MgO [F-43m], on the lattice of ZnO / PET-OMat-S+D3(BJ) (machine-learned potential) / shear modulus (Hill average): 52.29 GPa / Young's modulus (Hill average): 136.0 GPa / elastic constant C11: 149.7 GPa / elastic constant C12: 95.42 GPa / elastic constant C44: 80.95 GPa [observed: unstrained MgO (periclase, Fm-3m): shear modulus 130.8 GPa (298 K); unstrained MgO (rock-salt, Fm-3m): Young's modulus 300 GPa]
CaCoOS [Cmcm] / MACE-MPA-0 (machine-learned potential) / shear modulus (Hill average): 26.74 GPa / Young's modulus (Hill average): 71.86 GPa / Poisson's ratio (Hill average): 0.343 / longitudinal speed of sound in a polycrystal: 5.463 km/s / transverse speed of sound in a polycrystal: 2.668 km/s / elastic Debye temperature: 352.3 K
HfTaSi4 [F222, no. 22] / PET-OMAD-S (machine-learned potential) / shear modulus (Hill average): 110.9 GPa / Young's modulus (Hill average): 268.9 GPa / Poisson's ratio (Hill average): 0.213 / longitudinal speed of sound in a polycrystal: 5.910 km/s / transverse speed of sound in a polycrystal: 3.569 km/s / elastic Debye temperature: 476.3 K
InAlO3 [R3c, no. 161] / MACE-MPA-0 (machine-learned potential) / shear modulus (Hill average): 91.25 GPa / Young's modulus (Hill average): 231.6 GPa / elastic constant C11: 344.4 GPa / elastic constant C12: 148.3 GPa / elastic constant C13: 84.73 GPa / elastic constant C33: 231.5 GPa
Cs2CdPbCl6 [Fm-3m, no. 225] / PET-MAD-S 1.6 (machine-learned potential) / shear modulus (Hill average): 11.80 GPa / Young's modulus (Hill average): 31.16 GPa / elastic constant C11: 54.77 GPa / elastic constant C12: 15.88 GPa / elastic constant C44: 8.35 GPa / Poisson's ratio (Hill average): 0.320
FeSi-type CoSi / PET-OMAD-S (machine-learned potential) / shear modulus (Hill average): 120.0 GPa / Young's modulus (Hill average): 305.8 GPa / elastic constant C11: 380.4 GPa / elastic constant C12: 148.9 GPa / elastic constant C44: 122.9 GPa / Poisson's ratio (Hill average): 0.275 [observed: C11 345.3 GPa (single crystal, 300 K), C12 131.3 GPa (single crystal, 300 K), C44 115.9 GPa (single crystal, 300 K)]
CaTe2 [Pa-3, no. 205] / PET-OMat-S+D3(BJ) (machine-learned potential) / shear modulus (Hill average): 10.04 GPa / Young's modulus (Hill average): 27.40 GPa / elastic constant C11: 51.31 GPa / elastic constant C12: 24.89 GPa / elastic constant C44: 8.35 GPa / Poisson's ratio (Hill average): 0.364
Fe3Li [Pm-3m, no. 221] / PET-OMat-S (machine-learned potential) / shear modulus (Hill average): 27.00 GPa / Young's modulus (Hill average): 73.55 GPa / elastic constant C11: 92.45 GPa / elastic constant C12: 87.04 GPa / elastic constant C44: 77.48 GPa / Poisson's ratio (Hill average): 0.362
Ta3Al3C5 [P63/mmc] / PET-MAD-S 1.6 (machine-learned potential) / shear modulus (Hill average): 141.1 GPa / Young's modulus (Hill average): 344.8 GPa / elastic constant C11: 412.8 GPa / elastic constant C12: 155.2 GPa / elastic constant C13: 118.2 GPa / elastic constant C33: 288.2 GPa
Ge7C [P-43m] / GFN1-xTB (tight binding) / shear modulus (Hill average): 36.51 GPa / Young's modulus (Hill average): 95.64 GPa / elastic constant C11: 125.2 GPa / elastic constant C12: 63.13 GPa / elastic constant C44: 40.69 GPa
rock-salt NaCl / PET-OMAD-S (machine-learned potential) / shear modulus (Hill average): 15.34 GPa / Young's modulus (Hill average): 38.25 GPa / elastic constant C11: 53.77 GPa / elastic constant C12: 10.94 GPa / elastic constant C44: 12.23 GPa / Poisson's ratio (Hill average): 0.247 [observed: shear modulus 14.5 GPa (rocksalt), Young's modulus 40 GPa (polycrystal, hot forged), C11 49 GPa (rock-salt, 298 K), C12 12.9 GPa (cubic, 298 K), C44 12.8 GPa (halite, single crystal, 298 K), Poisson's ratio 0.255 (rock salt, 295 K, Hill average of measured single-crystal constants, ultrasonic pulse)]
Li2BiNbO6 [R3, no. 146] / PET-OMAD-S (machine-learned potential) / shear modulus (Hill average): 70.57 GPa / Young's modulus (Hill average): 173.5 GPa / elastic constant C11: 183.4 GPa / elastic constant C12: 42.78 GPa / elastic constant C13: 77.45 GPa / elastic constant C33: 212.5 GPa
ordered Si0.5Ge0.5 [Imm2, no. 44] / GFN1-xTB (tight binding) / shear modulus (Hill average): 38.46 GPa / Young's modulus (Hill average): 98.84 GPa
ZrMoN2 [P-3m1, no. 164] / MACE-MPA-0 (machine-learned potential) / shear modulus (Hill average): 110.1 GPa / Young's modulus (Hill average): 291.2 GPa / elastic constant C11: 376.3 GPa / elastic constant C12: 178.9 GPa / elastic constant C13: 224.6 GPa / elastic constant C33: 501.1 GPa
InGa2As3 [P3m1, no. 156] / LDA (remark: doubtful) / shear modulus (Hill average): 35.37 GPa / Young's modulus (Hill average): 90.23 GPa / elastic constant C11: 116.7 GPa / elastic constant C12: 45.97 GPa / elastic constant C13: 35.43 GPa / elastic constant C33: 136.7 GPa
MoCrC2S2 [P2/m] / PET-OMat-S (machine-learned potential) / shear modulus (Hill average): 81.63 GPa / Young's modulus (Hill average): 201.3 GPa / Poisson's ratio (Hill average): 0.233 / longitudinal speed of sound in a polycrystal: 6.942 km/s / transverse speed of sound in a polycrystal: 4.096 km/s / elastic Debye temperature: 568.5 K